DFT results

According to HSE06, the (110) SnSSe surface (I4_1md) (10.6 Å film) has an electron affinity of 5.00 eV. According to vdW-DF-cx, the (100) surface of MgPbO2 (P4/nmm) (6.4 Å film) (remark: doubtful: it includes the strain energy of another functional's geometry) has a surface energy γ of 0.98 J/m^2. According to optB88-vdW, ordered InTe0.5Se0.5 (Cm) has a theoretical energy gap of 0.23 eV. At the r²SCAN level, the (11-20) surface of ThAg2 (P6/mmm) (9.6 Å film) shows a surface energy γ of 1.37 J/m^2. According to PBEsol, the (110) CsCl-type PdLi surface (4.2 Å film) has a work function φ of 3.93 eV. According to revPBE, the (100) surface of Ag-Au-Sn compound AgAuSn (I4mm) (7.3 Å film) (remark: doubtful: it includes the strain energy of another functional's geometry) has a surface energy γ of 0.67 J/m^2. According to PBE, orthorhombic tridymite (SiO2) (C2221) has a unit-cell parameter a of 5.030 angstrom, a lattice parameter b of 8.903 angstrom, a c-axis length of 8.408 angstrom, a mass per unit volume of 2.120 g/cc, a nearest-neighbor distance averaged over all atoms of 1.631 angstrom and a shortest interatomic contact of 1.625 angstrom. Experimentally, it has a = 5.034, b = 8.755, c = 8.212 Å (diffraction, on the paper's own axes) and a density of 2.26 g/cm³ (α-tridymite). At the r²SCAN level, ordered Hf0.5Zr0.5Si0.5Ge0.5O4 (I-4) shows a directionally averaged hole effective mass (harmonic mean) of 1.562 m_e.